Computed values

| crystal | symmetry | system | theory | result | lab value |
|---|---|---|---|---|---|
| monoclinic Ga$_3$InP$_4$ | Cm, no. 8 | - | MACE-MPA-0 (machine-learned potential) | G$_{Hill}$ 38.61 GPa; VRH Young's modulus 99.23 GPa; Voigt-Reuss-Hill Poisson ratio ν$_{VRH}$ 0.285; estimated Vickers hardness (empirical correlation) 5.830 GPa; polycrystalline longitudinal elastic wave velocity v$_l$ 5.560 km/s; speed of sound (shear waves, polycrystal) 3.049 km/s | - |
| cubic S$_3$TiY | Pm-3m, no. 221 | - | PET-OMat-S (machine-learned potential) | G$_{Hill}$ 26.73 GPa; VRH Young's modulus 73.18 GPa; elastic constant C$_{11}$ 165.2 GPa; elastic constant C$_{12}$ 57.04 GPa; elastic constant C$_{44}$ 15.98 GPa | - |
| trigonal As$_2$Ga$_3$P | P3m1, no. 156 | - | PBE+D3(BJ) | G$_{Hill}$ 44.22 GPa; VRH Young's modulus 110.8 GPa; elastic constant C$_{11}$ 141.5 GPa; elastic constant C$_{12}$ 45.42 GPa; elastic constant C$_{13}$ 36.68 GPa | - |
| HgBa2Ca2Pd3O8 | P4/mmm | - | PET-OMat-S (machine-learned potential) | G$_{Hill}$ 27.98 GPa; VRH Young's modulus 75.68 GPa; elastic constant C$_{11}$ 201.6 GPa; elastic constant C$_{12}$ 71.75 GPa; elastic constant C$_{13}$ 35.94 GPa; elastic constant C$_{33}$ 117.2 GPa | - |
| tetragonal Al$_2$Ru | I4/mmm, no. 139 | - | GGA-PBEsol | G$_{Hill}$ 127.1 GPa; VRH Young's modulus 308.3 GPa; elastic constant C$_{11}$ 306.4 GPa; elastic constant C$_{12}$ 120.3 GPa; elastic constant C$_{13}$ 117.9 GPa; elastic constant C$_{33}$ 284.9 GPa | - |
| cubic lead metasilicate (PbSiO$_3$) | Pm-3m, no. 221 | same cell size and shape as PbGeO$_3$ | vdW-DF2 | G$_{Hill}$ 47.16 GPa; VRH Young's modulus 114.9 GPa; elastic constant C$_{11}$ 76.44 GPa; elastic constant C$_{12}$ 63.58 GPa; elastic constant C$_{44}$ 128.0 GPa; Voigt-Reuss-Hill Poisson ratio ν$_{VRH}$ 0.218 | unstrained PbSiO3 (amorphous): Young's modulus = 44.08 GPa |
| wurtzite GaP | P63mc | - | AM05 | G$_{Hill}$ 53.17 GPa; VRH Young's modulus 131.4 GPa; elastic constant C$_{11}$ 160.7 GPa; elastic constant C$_{12}$ 51.32 GPa; elastic constant C$_{13}$ 33.96 GPa | GaP (F-43m): shear modulus = 56.5 GPa; GaP (zincblende, F-43m): Young's modulus = 142.9 GPa (isotropic polycrystal average) |
| orthorhombic AuF$_5$K$_2$ | Cmcm, no. 63 | - | SevenNet-l3i5+D3(BJ) (machine-learned potential) | G$_{Hill}$ 4.32 GPa; VRH Young's modulus 12.19 GPa | - |
| monoclinic HfO$_8$Si$_2$Sn | Pm, no. 6 | - | MACE-MPA-0 (machine-learned potential) | G$_{Hill}$ 122.2 GPa; VRH Young's modulus 309.8 GPa; Voigt-Reuss-Hill Poisson ratio ν$_{VRH}$ 0.268; polycrystalline longitudinal elastic wave velocity v$_l$ 7.694 km/s; speed of sound (shear waves, polycrystal) 4.330 km/s; Debye temperature from elastic constants 660.8 K | - |
| trigonal Ga$_4$SSe$_3$ | P3m1, no. 156 | - | PET-MAD-S 1.6+D3(BJ) (machine-learned potential) | G$_{Hill}$ 21.47 GPa; VRH Young's modulus 53.76 GPa; elastic constant C$_{11}$ 105.1 GPa; elastic constant C$_{12}$ 29.18 GPa; elastic constant C$_{13}$ 10.91 GPa; elastic constant C$_{33}$ 45.90 GPa | - |
| wurtzite CdTe | P63mc | - | GGA-PBEsol | G$_{Hill}$ 13.61 GPa; VRH Young's modulus 36.77 GPa; elastic constant C$_{11}$ 60.27 GPa; elastic constant C$_{12}$ 34.07 GPa; elastic constant C$_{13}$ 27.73 GPa | CdTe (F-43m): shear modulus = 14.2 GPa, Young's modulus = 36.5 GPa (polycrystal, 298 K, hot-pressed Irtran) |
| tetragonal C$_3$HfTaW | I4mm, no. 107 | - | PET-OMat-S (machine-learned potential) | G$_{Hill}$ 174.5 GPa; VRH Young's modulus 436.2 GPa; elastic constant C$_{11}$ 523.2 GPa; elastic constant C$_{12}$ 222.7 GPa; elastic constant C$_{13}$ 127.2 GPa; elastic constant C$_{33}$ 617.0 GPa | - |
| β-magnesium silicide | - | - | AM05 | G$_{Hill}$ 46.72 GPa; VRH Young's modulus 109.8 GPa; elastic constant C$_{11}$ 119.2 GPa; elastic constant C$_{12}$ 24.98 GPa; elastic constant C$_{44}$ 46.47 GPa; Voigt-Reuss-Hill Poisson ratio ν$_{VRH}$ 0.175 | shear modulus = 47.6 GPa (Voigt average from measured stiffnesses), Young's modulus = 110 GPa (resonant ultrasound), C11 = 121 GPa (single crystal, 298 K, adiabatic), C12 = 22 GPa (single crystal, 298 K, adiabatic), C44 = 46.4 GPa, Poisson's ratio = 0.18 |
| TiSnSi2O8 | Pmmm | - | rigid-ion Morse (force field) | G$_{Hill}$ 118.5 GPa; VRH Young's modulus 308.9 GPa; Voigt-Reuss-Hill Poisson ratio ν$_{VRH}$ 0.303; polycrystalline longitudinal elastic wave velocity v$_l$ 9.190 km/s; speed of sound (shear waves, polycrystal) 4.883 km/s; Debye temperature from elastic constants 760.0 K | - |
| tetragonal KLaO$_6$Ru$_2$ | P4/mmm, no. 123 | - | SevenNet-0 (machine-learned potential) | G$_{Hill}$ 54.38 GPa; VRH Young's modulus 145.7 GPa; elastic constant C$_{11}$ 216.4 GPa; elastic constant C$_{12}$ 112.7 GPa; elastic constant C$_{13}$ 113.4 GPa; elastic constant C$_{33}$ 250.5 GPa | - |
| orthorhombic CoLaMn | Imma, no. 74 | - | PET-OMat-S (machine-learned potential) | G$_{Hill}$ 20.28 GPa; VRH Young's modulus 54.84 GPa | - |